{"formula": "ZrPtPd2", "sg": "Cmcm, orthorhombic", "xc": "DFT (PBEsol)", "lowest optical phonon at the zone centre (negative if imaginary) [cm⁻¹]": 99.99}
{"formula": "TaAsTe(100) surface", "sg": "Immm, orthorhombic", "case": "3.6 Å film", "xc": "MGGAC", "computed band gap [eV]": 0.00}
{"formula": "BaRhPtIn2", "sg": "P4/nmm", "case": "(100) surface, 9.3 Å film", "xc": "HSE06 hybrid DFT", "remark": "doubtful: it includes the strain energy of another functional's geometry", "surface energy [J/m²]": 0.84}
{"formula": "TaIr17Al54", "sg": "R3m, rhombohedral", "xc": "TM", "density of states within about 0.4 eV of the Fermi level [states/eV per atom]": 0.218}
{"formula": "InNbO4(010) surface", "sg": "P2/c, monoclinic", "case": "11.6 Å film", "xc": "SCAN+rVV10", "remark": "doubtful: it includes the strain energy of another functional's geometry", "surface energy [J/m²]": 1.06}
{"formula": "Sc4PtAu2Zn", "sg": "R-3m, rhombohedral", "xc": "vdW-DF2", "density of states within about 0.2 eV of the Fermi level [states/eV per atom]": 0.754}
{"formula": "Ru2PtAl3", "sg": "Cmmm, orthorhombic", "case": "neutral Al vacancy (14-fold site), 24-atom cell, from the pure elements", "xc": "vdW-DF2", "remark": "doubtful: it includes the strain energy of another functional's geometry", "formation energy [eV]": 3.15}
{"formula": "ordered MoSe1.5Te0.5", "sg": "C2/m, monoclinic", "xc": "OFR2", "remark": "doubtful: it includes the strain energy of another functional's geometry", "formation energy [eV per atom]": -0.61}
{"formula": "wurtzite BN", "case": "Cl incorporated on the N sublattice, 6.25% Cl", "xc": "TPSS", "remark": "doubtful: the cells may differ in a second way, such as a distortion that only some of them made, so their differences needn't come from the stated change", "computed widest gap near the Fermi level [eV]": 3.162, "computed gap between filled and empty levels [eV]": 3.162, "observed": "undoped BN (hexagonal, P63/mmc): band gap 6.4 eV (approximate)"}
{"formula": "Fe3Pt2Pd", "sg": "P2/m", "xc": "mTASK", "density of states within about 0.2 eV of the Fermi level [states/eV per atom]": 0.527, "spin polarisation near the Fermi level [%]": -56.60, "largest spin moment on one atom [μB]": 3.395}
{"formula": "Al3NP2", "sg": "P-4m2, tetragonal", "case": "Te incorporated on the P sublattice (site 3 of 3), 1 in 16", "xc": "DFT (PBEsol)", "remark": "doubtful", "net spin moment of the cell [μB]": 0.173, "largest spin moment on one atom [μB]": 0.003}
{"formula": "ordered Hg0.2Zn0.8S0.6Se0.4(100) surface", "sg": "Imm2, orthorhombic", "case": "7.9 Å film", "xc": "HISS", "electron affinity [eV]": 3.76}
{"formula": "Cr2B", "sg": "Fddd, orthorhombic", "xc": "HSE06 hybrid DFT", "remark": "doubtful: it includes the strain energy of another functional's geometry", "formation energy [eV per atom]": 0.32}
{"formula": "TaNb3Ni4Pt4", "sg": "Pmm2", "xc": "SevenNet-l3i5 (machine-learned potential)", "elastic Debye temperature [K]": 201.6}
{"formula": "Sc4Ni4Ga3Si", "sg": "P2/m", "xc": "AM05", "remark": "doubtful: it includes the strain energy of another functional's geometry", "formation energy [eV per atom]": -0.69}
{"formula": "Cs2Se(010) surface", "sg": "Fdd2, orthorhombic", "case": "9.6 Å film", "xc": "HSE06 hybrid DFT", "electron affinity [eV]": 0.76}
{"formula": "FeRh6Pt", "sg": "P4/mmm", "xc": "rev-vdW-DF2+SOC", "density of states within about 0.4 eV of the Fermi level [states/eV per atom]": 1.291, "largest spin moment on one atom [μB]": 2.684, "largest orbital moment on one atom, in size [μB]": 0.034}
{"formula": "MnGa2O4", "sg": "I-4, tetragonal", "case": "Fe incorporated on the Mn sublattice, 1 in 5", "xc": "HISS", "computed gap between filled and empty levels [eV]": 2.918, "net spin moment of the cell [μB]": 24, "largest spin moment on one atom [μB]": 4.329}
{"formula": "Li2BiSbTe4", "sg": "P2/m, monoclinic", "case": "neutral Sb on the Te site (next to 2 Bi, 3 Li and 1 Sb), 32-atom cell, from the pure elements", "xc": "DFT (PBEsol)", "formation energy [eV]": 1.09}
{"formula": "FeAsO4", "sg": "Pmn2_1, orthorhombic", "xc": "DFT (PBEsol)", "remark": "not the ground state", "volume [Å³ per atom]": 11.3, "observed": "FeAsO4 (P21/c): volume 12.36 Å³/atom (diffraction)"}
{"formula": "CdInPSe(11-20) surface", "sg": "R3m, rhombohedral", "case": "10.5 Å film", "xc": "HSE06 hybrid DFT", "ionization potential [eV]": 5.91}
{"formula": "NbIrCuAl", "sg": "F-43m", "xc": "PET-OMat-S+D3(BJ) (machine-learned potential)", "bulk modulus [GPa]": 214}
{"formula": "Hf3Zr3NiSb2", "sg": "P31m, trigonal", "case": "neutral Zr vacancy, 27-atom cell, from the pure elements", "xc": "MACE-MPA-0 (machine-learned potential)", "formation energy [eV]": 2.38}
{"formula": "Ac2SH4", "sg": "R-3m", "case": "P substituting for S, 1 in 7", "xc": "r2SCAN meta-GGA", "computed widest gap near the Fermi level [eV]": 2.529, "computed gap between filled and empty levels [eV]": 0.544}
{"formula": "Y3AuZn2", "sg": "P4/mmm", "case": "neutral Au vacancy, 24-atom cell", "xc": "mBEEF", "density of states within about 0.4 eV of the Fermi level [states/eV per atom]": 0.748}
{"formula": "moncheite (PtTe2)", "case": "Sn incorporated on the Te sublattice, 2.78% Sn", "xc": "DFT-LDA", "density of states within about 0.4 eV of the Fermi level [states/eV per atom]": 0.396}
{"formula": "CaRhAl5", "sg": "P4/mmm, tetragonal", "case": "Ga incorporated on the Al sublattice (12-fold site), 1 in 20", "xc": "SOGGA11", "remark": "doubtful", "density of states within about 0.4 eV of the Fermi level [states/eV per atom]": 0.358}
{"formula": "Ca2Pt2Cd", "case": "(010) film, about 9 Å thick, with Pd for the outermost Pt", "xc": "HSE06 hybrid DFT", "computed band gap [eV]": 0.00}
{"formula": "Ge3Si", "sg": "R3m", "case": "neutral Ge vacancy (site 4 of 6), 72-atom cell, Ge-rich", "xc": "MACE-MPA-0 (machine-learned potential)", "formation energy [eV]": 1.82}
{"formula": "LaNiO3", "sg": "R-3c, rhombohedral", "case": "Pd incorporated on the Ni sublattice, 1 in 8", "xc": "GAM", "density of states within about 0.4 eV of the Fermi level [states/eV per atom]": 0.430}
{"formula": "Ba4SO3", "sg": "P-43m, cubic", "xc": "HSE06 hybrid DFT", "volume [Å³ per atom]": 29.2}
{"formula": "ordered In0.375Ga0.25Al0.375P", "sg": "Cm, monoclinic", "case": "Cd incorporated on the In sublattice (site 2 of 3), 1 in 6", "xc": "SCAN", "remark": "doubtful: it includes the strain energy of another functional's geometry", "substitution energy [eV]": 1.14}